Simulation summary

Q: What does HSE06 hybrid DFT give for Be2B2O5 [I-42m]?
A: The theoretical smallest valence-to-conduction band separation at the same k-point is 8.25 eV.

Task: estimate the HSE06 hybrid DFT result for GeAs2Te4 [R-3m].
Answer: theoretical smallest valence-to-conduction band separation at the same k-point 0.68 eV

Q: What does HSE06 hybrid DFT give for PbSb2O6 [P-31m]?
A: The theoretical smallest valence-to-conduction band separation at the same k-point is 3.71 eV.

Task: estimate the HSE06 hybrid DFT result for SmN [Fm-3m] (remark: 4f levels left out).
Answer: theoretical smallest valence-to-conduction band separation at the same k-point 0.84 eV
Measurements on SmN (Fm-3m) find a smallest direct gap of 1.27 eV (film, 295 K, reflection and transmission).